{"formula": "Pb2TiHfO6", "sg": "P4/mmm", "case": "at 4 GPa", "xc": "DFT-r2SCAN", "volume [Å³ per atom]": 12.9}
{"formula": "K2Sn2AsSb", "sg": "P3m1", "case": "-2% uniaxial strain along [1-100]", "xc": "DFT-PBE", "mean transverse strain [%]": 0.548}
{"formula": "cubic perovskite lead titanate", "xc": "WC", "remark": "doubtful", "electron effective mass [electron masses]": 0.65}
{"formula": "RbO4I", "sg": "F-43m", "xc": "RPBE", "volume [Å³ per atom]": 27.8, "lab value": "RbO4I (I41/a): volume 19.04 Å³/atom (diffraction)"}
{"formula": "diindium pentatelluride", "sg": "I4/m", "xc": "PET-MAD-S 1.6 (machine-learned potential)", "bulk modulus [GPa]": 16}
{"formula": "MgCd3Zn4O8", "sg": "P3m1", "case": "+0.5% uniaxial strain along [0001]", "xc": "DFT-PBE", "volume [Å³ per atom]": 14.0}
{"formula": "wurtzite copper(I) iodide", "sg": "P6_3mc", "case": "uniaxial strain ε = -0.8% along [0001]", "xc": "DFT-PBE", "remark": "doubtful", "mean electronic relative permittivity": 6.186, "long-wavelength refractive index (mean over directions)": 2.487, "lab value": "unstrained CuI (F-43m): electronic permittivity 5.5 (optical dielectric constant); unstrained CuI (cubic, F-43m): refractive index 2.346 (at 589 nm)"}
{"formula": "lanthanum aluminate", "sg": "I4/mcm", "case": "[110]–[001] shear strain: +1.5%", "xc": "PW91", "remark": "doubtful", "hole mass (harmonic mean over directions) [m_e]": 1.450}
{"formula": "In5N2P3", "sg": "Imm2", "case": "-1.5% uniaxial strain along [100]", "xc": "DFT-PBEsol", "energy relative to the unstrained cell [meV/atom]": 1.592, "uniaxial stress, positive in tension [GPa]": -1.578}
{"formula": "Cs2Ba2Cl3Br3", "sg": "P-4m2", "case": "cell parameters taken from Cs2Pb2Cl3Br3", "xc": "DFT-PBE", "theoretical band gap [eV]": 4.26}
{"formula": "NiCd4", "sg": "I4/mmm", "xc": "DFT-r2SCAN", "remark": "without LO-TO splitting", "highest zone-center phonon [cm⁻¹]": 193}
{"formula": "ScInN2", "sg": "P4/mmm", "xc": "DFT (LDA)", "formation energy [eV per atom]": -1.11}
{"formula": "Bi3V3N8", "sg": "Pm", "case": "uniaxial strain ε = +1.2% along [100]", "xc": "DFT-PBE", "hole mass (harmonic mean over directions) [m_e]": 0.757, "energy relative to the unstrained cell [meV/atom]": 0.268, "uniaxial stress, positive in tension [GPa]": 0.546}
{"formula": "Sc3Y2GaN6", "sg": "R3", "xc": "DFT-r2SCAN", "volume [Å³ per atom]": 14.3}
{"formula": "copper(II) selenide", "case": "nanosheet", "xc": "DFT (LDA)", "formation energy [eV per atom]": 0.15}
{"formula": "cubic cadmium telluride", "xc": "r²SCAN+rVV10", "remark": "doubtful: it includes the strain energy of another functional's geometry", "energy relative to the wurtzite structure [meV/atom]": -3.11}